DFT results

crystal, symmetry, system, functional, remark, result, experiment
Sc2S2Te, "Immm, #71", +4.5% biaxial strain in the (100) plane, HSE, -, calculated minimum vertical band gap 2.064 eV, -
ordered Sn0.6Ge0.4S2, "P-3m1, #164", "-2.4% biaxial strain in the (0001) plane, other dimensions held", LDA, -, calculated minimum vertical band gap 0.949 eV, -
FrGaO2, "I-42d, #122", "-3.6% biaxial strain in the (001) plane, other dimensions held", HSE, -, calculated minimum vertical band gap 4.996 eV, -
Sn2Ge2SSe3, "R3m, #160", "+1.5% uniaxial strain along [11-20], other dimensions held", vdW-DF-cx, -, calculated minimum vertical band gap 0.364 eV, -
Cu2Bi2O2SSe, "P4mm, #99", -2.4% uniaxial strain along [001], mTASK, -, calculated minimum vertical band gap 1.224 eV, "unstrained BiCuOS0.5Se0.5 (alloy, P4/nmm): band gap 0.89 eV (infrared diffuse reflectance)"
CaO2 (calcium peroxide), "C2/c, #15", -, HSE, -, calculated minimum vertical band gap 5.210 eV, -
Pb4SnS5, "I4/mmm, #139", -, HSE, -, calculated minimum vertical band gap 0.454 eV, -
Cd2SrO3, P-3m1, -, HSE, -, calculated minimum vertical band gap 2.221 eV, -
Ba2BiNbO6, "C2/m, #12", -, QSGW, -, calculated minimum vertical band gap 3.853 eV, "Ba2BiNbO6 (double perovskite, R-3): smallest direct gap 3.24 eV (film, UV-vis transmission and reflection)"
orthorhombic Cu3AsS4, -, "+1% biaxial strain in the (100) plane, other dimensions held", HSE, doubtful: the result may owe much to the strain of another method's geometry, calculated minimum vertical band gap 0.915 eV, unstrained Cu3AsS4 (Pmn21): smallest direct gap 1.44 eV (optical and photocurrent spectra)
CuIn2AsSe2, "I-4m2, #119", -1.5% biaxial strain in the (001) plane, HSE, -, calculated minimum vertical band gap 0.569 eV; strain energy Es 2.760 meV atom⁻¹; average in-plane stress (tensile positive) -1.143 GPa, -
LiCaN, "P42/mmc, #131", -, LDA, -, calculated minimum vertical band gap 1.638 eV, -
ordered Al0.5Ga0.5N, "R3m, #160", +1.6% biaxial strain in the (0001) plane, M06-HF, -, calculated minimum vertical band gap 10.32 eV, -
Cd6Te5Se, "Cm, #8", +0.75% biaxial strain in the (010) plane, TPSSh, -, calculated minimum vertical band gap 1.207 eV, -
Be2Sn2P3As, "C2, #5", -, HSE, -, calculated minimum vertical band gap 1.618 eV, -
ScSbO4, "Cmmm, #65", on the lattice of ScBiO4, DSH, -, calculated minimum vertical band gap 3.740 eV, -
Sn3H12GaN, "R3m, #160", -, DD-r²SCANH, -, calculated minimum vertical band gap 6.494 eV, -
RuO4 (ruthenium(VIII) oxide), "C2/c, #15", at 1.5 GPa, DD-PBE0, -, calculated minimum vertical band gap 5.134 eV, -
Cl (chlorine), "Cmce, #64", at 8 GPa, LDA (VWN), -, calculated minimum vertical band gap 2.369 eV, -
ordered Mg0.5Cd0.5O, "R3m, #160", -, PBEsol+D3(BJ), -, calculated minimum vertical band gap 0.708 eV, -
ordered AlP0.5Sb0.5, "R3m, #160", +1.5% uniaxial strain along [0001], HSE, -, calculated minimum vertical band gap 1.231 eV; strain energy Es 2.186 meV atom⁻¹; uniaxial normal stress (compression negative) 1.895 GPa, -
ordered Sb2Se0.5Te2.5, "R-3m, #166", -, HSE, -, calculated minimum vertical band gap 0.349 eV, -
Na2InGaS4, "I-4, #82", -, HISS, -, calculated minimum vertical band gap 3.871 eV, -
skutterudite iridium triantimonide, -, -0.8% biaxial strain in the (111) plane, GGA-PBEsol, -, calculated minimum vertical band gap 0.195 eV, -
AsCl2Br, "P1, #1", at 4 GPa, LDA, -, calculated minimum vertical band gap 1.229 eV, -
In2O3, R-3, +1.5% shear strain between [11-20] and [1-100], r²SCAN, -, calculated minimum vertical band gap 1.810 eV, "unstrained In2O3 (cubic bixbyite, Ia-3): band gap 2.9 eV"
In3GaP2Sb2, C2, +2% biaxial strain in the (100) plane, MN15, -, calculated minimum vertical band gap 1.520 eV, -
MgBi2HfO6, "R3, #146", +1.5% shear strain between [11-20] and [0001], MS0, -, calculated minimum vertical band gap 3.397 eV, -
ScZn3AlO6, "R3m, #160", -, DD-r²SCANH, -, calculated minimum vertical band gap 5.079 eV, -
trigonal Se, P3121, -, HSE12, -, calculated minimum vertical band gap 2.058 eV, smallest direct gap 1.95 eV (at an unstated temperature)
AsSe2S3F, P1, -, evGW0@r²SCAN, -, calculated minimum vertical band gap 2.321 eV, -
chalcopyrite beryllium silicon nitride, -, at 7.5 GPa, HLE17, -, calculated minimum vertical band gap 4.724 eV, -